We ran SevenNet-0 (machine-learned potential) on Pd₅Ca (P6/mmm) ((0001)-plane biaxial strain: -0.8%) and found that its volume is 18.4 Å³/atom. Experiment gives unstrained Pd5Ca (P6/mmm) a volume of 16.15 Å³/atom (diffraction). We ran SevenNet-0 (machine-learned potential) on Ta₂O₅ (Cm) and found that its volume is 13.2 Å³/atom. In the lab, Ta2O5 (Pmmm) shows a volume of 12.73 Å³/atom (diffraction). When TiNbCN (Cm) is calculated with PBEsol, the volume is 10.2 Å³/atom. We ran PET-OMat-S+D3(BJ) (machine-learned potential) on SnSSe (C2/m) (uniaxial strain ε = -2% along [010]) and found that its volume is 24.1 Å³/atom. We ran PBEsol on NiSi (Pmmn) (uniaxial strain ε = +1.2% along [010]) and found that its volume is 11.3 Å³/atom. Experimentally, unstrained NiSi (Pnma) has a volume of 12.10 Å³/atom (diffraction). We ran PBE on GaInCu₂O₄ (P3̄m1) ((0001)-plane biaxial strain: -1.2%) and found that its volume is 12.6 Å³/atom. We ran r2SCAN on matlockite (PbFCl) (P4/nmm) (at 1 GPa) and found that its volume is 20.0 Å³/atom. When PbFCl (P4/nmm) at ambient pressure is measured, the volume is 20.32 Å³/atom (diffraction). When ReWS₂Te₂ (P6̄m2) (at a pressure of 6 GPa) is calculated with PBE+D3(BJ), the volume is 18.4 Å³/atom. When AlGaCu (Pmmm) is calculated with PET-OMAD-S (machine-learned potential), the volume is 15.9 Å³/atom. When Al₂CuTi₃ (P2/m) is calculated with EAM (force field), the volume is 16.5 Å³/atom. We ran r2SCAN on AlScY₂N₄ (P2/m) (at a pressure of 4 GPa) and found that its volume is 12.1 Å³/atom. When PtCuIrRu (P4mm) is calculated with rSCAN, the volume is 13.7 Å³/atom. We ran MACE-MPA-0+D3(BJ) (machine-learned potential) on YLaS₃ (P3m1) (uniaxial strain ε = -0.5% along [112̄0]) and found that its volume is 24.5 Å³/atom. We ran PET-OMat-S (machine-learned potential) on ordered Mg₀.₅Zn₀.₅O (I4̄2d) and found that its volume is 12.3 Å³/atom. We ran r2SCAN on ZnHgCd₂S₄ (P3m1) ((0001)-plane biaxial strain: -1.6%) and found that its volume is 23.6 Å³/atom. We ran PET-MAD-S 1.6 (machine-learned potential) on o-HfO₂ (Pca2₁) and found that its volume is 11.1 Å³/atom. In the lab, HfO2 (P21/c) shows a volume of 11.53 Å³/atom (diffraction).